| compound | symmetry | system | functional | remark | volume [Å³/atom] | observed |
|---|---|---|---|---|---|---|
| Zn5Pb2S5Te2 | R3m | - | PET-OMat-S (machine-learned potential) | - | 26.8 | - |
| ordered Ga0.4Al0.6P0.6As0.4 | Imm2 | - | PBEsol | - | 21.3 | - |
| CrAlF6 | R-3 | - | PBEsol+U | - | 10.9 | - |
| Ba2CuAgCd2S5 | Cm | +0.75% biaxial strain in the (001) plane | r2SCANh+SOC | - | 24.0 | - |
| CoFeCrSi | F-43m | - | optB86b-vdW | doubtful | 11.0 | - |
| InPdRuMg | F-43m | - | HISS+SOC | - | 15.8 | - |
| CsInBr3 | Fm-3m | - | PBEsol | - | 36.8 | - |
| 1T-tantalum diselenide | P-3m1 | uniaxially strained by -1% along [1-100] | rev-vdW-DF2 | - | 22.1 | unstrained TaSe2 (P63/mmc): volume = 21.67 Å³/atom (diffraction) |
| ordered Cd0.25Zn0.75S0.75Te0.25 | P3m1 | at a pressure of 0.5 GPa | r2SCAN | - | 23.0 | - |
| LiZrIrSn | F-43m | - | r2SCAN+D3(BJ) | - | 16.6 | - |
| ordered NaLiS0.5Se0.5 | P4mm | - | r2SCAN | - | 18.6 | - |
| Ga2B2N2SbAs | Cm | - | PET-OMat-S (machine-learned potential) | - | 14.3 | - |
| AlCu2ScO4 | P-3m1 | - | LDA | - | 10.9 | - |
| Cu2Ag2LaMg | P-3m1 | - | PET-MAD-S 1.6 (machine-learned potential) | - | 19.5 | - |
| tantala | Cmmm | at a pressure of 3 GPa | LDA | - | 13.4 | Ta2O5 (Pmmm) at ambient pressure: volume = 12.73 Å³/atom (diffraction) |
| SbGa3Se4Te2 | Cm | - | HSE06 | - | 30.4 | - |
| mercuric telluride | C222 | - | r2SCAN | - | 31.8 | HgTe (F-43m): volume = 33.50 Å³/atom (diffraction) |
| BeZnTeSe | P1 | - | r2SCAN+D3(BJ)-ATM+SOC | - | 22.4 | - |
| Pb7STe6 | R-3m | - | PET-OMAD-S (machine-learned potential) | - | 32.2 | - |
| Mg2BaO3 | Immm | at a pressure of 4 GPa | PBEsol | - | 12.7 | - |
| AlCu2Rh | F-43m | - | HSE06 | - | 12.7 | - |
| AlNbO4 | F-43m | at 8 GPa | PET-OMAD-S+D3(BJ) (machine-learned potential) | - | 21.9 | - |
| Ag2PdY3 | P4/mmm | - | r2SCAN | - | 23.0 | - |
| stannite-type HgCu2GeTe4 | - | - | BEEF-vdW | - | 30.5 | - |